First-principles data

We ran HSE06 on PdIn2Br4Cl2 (I4/mmm) (-0.5% uniaxial strain along [001]) and found that its computed Eg (direct) is 1.039 eV. When orthorhombic carbon diselenide (Cmce, #64) is calculated with HSE06, the computed Eg (direct) is 2.805 eV and the median optical excitation energy is 4.296 eV. When orthorhombic ordered Mg0.2Zn0.8Se0.8Te0.2 (Imm2, #44) (under biaxial strain of -3.6% in the (001) plane, other dimensions fixed) is calculated with BLYP, the computed Eg (direct) is 1.544 eV. We ran sX-LDA on monoclinic C14H24Ge2 (C2/m, #12) (at 2 GPa) and found that its computed Eg (direct) is 5.096 eV. We ran HSE06+D3 on rhombohedral C6F15P (R-3, #148) (at 6 GPa) and found that its computed Eg (direct) is 6.155 eV. When orpiment (arsenic(III) sulfide) (P2_1/c, #14) is calculated with GLLB-SC, the computed Eg (direct) is 3.306 eV. In the lab, As2S3 (phase not stated) shows a smallest direct gap of 2.9 eV (single crystal, 10 K, strong direct-transition edge, optical absorption). When trigonal PbMg2SeTe2 (P3m1, #156) is calculated with HSE06, the computed Eg (direct) is 2.232 eV. When MgZn5S4Se2 (P3m1) (at 4 GPa) is calculated with HSE06, the computed Eg (direct) is 2.942 eV and the hole effective mass (harmonic mean over directions) is 0.452 m_0. We ran ωB97X on trigonal NaLiZnTe2 (sodium lithium zinc telluride) (P3m1, #156) (ε_biax = +3% in the (0001) plane) and found that its computed Eg (direct) is 5.597 eV. When trigonal CsGeSbCl6 (P312, #149) is calculated with DD-PBE0, the computed Eg (direct) is 5.005 eV. We ran HSE06 on chalcopyrite copper aluminium diselenide (ε_biax = -1.5% in the (100) plane) and found that its computed Eg (direct) is 2.351 eV, its hole effective mass (harmonic mean over directions) is 0.471 m_0, its strain energy per atom is 2.890 meV atom⁻¹ and its ⟨σ∥⟩ (tension positive) is -1.299 GPa. Experimentally, unstrained CuAlSe2 (I-42d) has a band gap of 2.65 eV. When orthorhombic In4GaB2P7 (Imm2, #44) (under biaxial strain of +3% in the (010) plane, other dimensions fixed) is calculated with HSE12, the computed Eg (direct) is 1.391 eV and the median optical excitation energy is 5.065 eV.